Calculated properties

When Rb2GeSnIBr5 (space group Pmmm) is calculated with PBE (remark: doubtful: so small a gap may close between the k-points), the theoretical band-gap energy is 0.02 eV.

When PtNa2O6 (space group R-3) (at p = 3 GPa) is calculated with HSE06@PBE, the theoretical band-gap energy is 2.98 eV.

When fluorite titanium(IV) oxide is calculated with PBE+rVV10L, the theoretical band-gap energy is 1.10 eV. Experimentally, TiO2 (phase not stated) has a band gap of 3.05 eV (at T above 800 K).

When InNbScC (space group P6_3mc) is calculated with PBE, the theoretical band-gap energy is 0.00 eV.

When cubic perovskite lead titanium oxide (initialized in Pm-3m symmetry) is calculated with GW (G0W0@LDA), the theoretical band-gap energy is 2.81 eV.

When 4H-carborundum (space group P6_3mc) ((0001) plane strained biaxially by +1%) is calculated with HSE06@PBE, the theoretical band-gap energy is 3.17 eV. Experimentally, unstrained SiC (4H, P63mc) has a band gap of 3.26 eV (below 5 K).

When LuMn2Si2 (space group I4/mmm) is calculated with SCAN, the theoretical band-gap energy is 0.00 eV.

We ran HSE06 on a sheet of ZrS2 and found that its theoretical band-gap energy is 1.91 eV.

When PbSnNi3S2 (space group R-3m) (+3% (0001) biaxial strain, out-of-plane dimension fixed) is calculated with LDA, the theoretical band-gap energy is 0.00 eV.

When body-centered tetragonal zinc monoxide is calculated with HSE06@PBE, the theoretical band-gap energy is 2.56 eV. Experiment gives ZnO (P63mc) a band gap of 3.37 eV (300 K).

We ran HSE06@PBE on AlCsSe2 (space group Fd-3m) and found that its theoretical band-gap energy is 1.48 eV.

We ran r²SCAN+rVV10 on hexagonal GST-124 (space group R-3m) (cell parameters taken from SnSb2Te4) and found that its theoretical band-gap energy is 0.50 eV.

We ran PBEsol+D3 on SnSi2O6 (space group C2) (+3% uniaxial strain along [100]) and found that its theoretical band-gap energy is 3.03 eV.

When In4Se3S (space group P3m1) (P3m1 chemical order, 17% hetero-pairs) is calculated with LAK, the theoretical band-gap energy is 1.17 eV.

When γ-GaSe (space group R3m) (-1% biaxial strain in the (0001) plane) is calculated with PBE+D3, the theoretical band-gap energy is 0.96 eV. When unstrained GaSe (R3m) is measured, the band gap is 2.0 eV.

When cubic lanthanum dihydride is calculated with TPSS, the theoretical band-gap energy is 0.00 eV. Experimentally, it has a band gap of 0 eV (metallic, no gap).